First-principles data

- WSTe [R3m], at 2 GPa: PBE+D3(BJ) calculated smallest valence-to-conduction band gap at the same k-point 1.723 eV
- tetragonal Ca$_{2}$ScNbO$_{6}$ [No. 123]: rSCAN calculated band gap 1.6 eV
- orthorhombic Ti$_{3}$Cu$_{2}$Ru [No. 59]: DFT (r2SCAN) DOS near E$_{F}$ (about ±0.4 eV) 0.869 states/eV per atom
- Al₂LuO₆Y [I4̄2m, no. 121], 5 GPa: DFT (PBE) lattice parameter along the a axis 5.173 Å, lattice constant c 7.389 Å, theoretical density 6.949 g/cm3, mean distance to the closest neighbouring atom 1.953 Å, shortest Al–X distance (X in the first shell) 1.847 Å, maximum first-shell bond length around aluminum 1.888 Å
- tetragonal Pb$_{2}$RuZrO$_{6}$ [No. 87]: DFT (PBEsol) theoretical density 8.976 g/cm3, mean distance to the closest neighbouring atom 2.117 Å, lattice parameter along the a axis 5.663 Å, lattice constant c 8.108 Å, average distance from the Zr site to its 6 nearest neighbors 2.080 Å
- cubic MgAl [No. 227]: MS2 DOS near E$_{F}$ (about ±0.4 eV) 0.424 states/eV per atom
- cubic titanium(IV) carbide [No. 225], at the lattice parameters of ZrC: DFT-LDA DOS near E$_{F}$ (about ±0.2 eV) 0.186 states/eV per atom, mean Fermi speed 5.109 10⁵ m/s
- monoclinic SnHfSiO$_{6}$ [No. 3]: PET-OMAD-S (machine-learned potential) volume per atom 20 Å³/atom
- ZnBi2O6 [P42/mnm]: DFT (PBE) volume per atom 13 Å³/atom
- MoMnP2 [P-3m1]: DFT (PBE) volume per atom 14 Å³/atom
- NiAs-type molybdenum mononitride [No. 194], +1% uniaxial strain parallel to [1-100]: MACE-MPA-0 (machine-learned potential) volume per atom 10 Å³/atom; vs experimental value: unstrained MoN (P63mc): volume = 10.01 Å³/atom (diffraction)
- trigonal CdMnO$_{2}$ [No. 156]: DFT (PBEsol) calculated band gap 0.0 eV
- rhombohedral sodium lutetium sulfide [No. 166]: optB88-vdW min. optical phonon freq. at Γ (imag. as negative) 121.7 cm⁻¹
- trigonal Mg$_{3}$Zn$_{3}$S$_{5}$Se [No. 156]: PET-OMAD-S (machine-learned potential) (remark: without LO-TO splitting) highest phonon wavenumber at q = 0 (without LO–TO splitting) 367 cm⁻¹
- orthorhombic Ge$_{2}$SiC [No. 25]: PW91 DOS near E$_{F}$ (about ±0.4 eV) 0.140 states/eV per atom
- α-quartz silicon(IV) oxide [No. 152]: rigid-ion Morse (force field) volume per atom 13 Å³/atom; vs experimental value: volume = 12.56 Å³/atom (diffraction)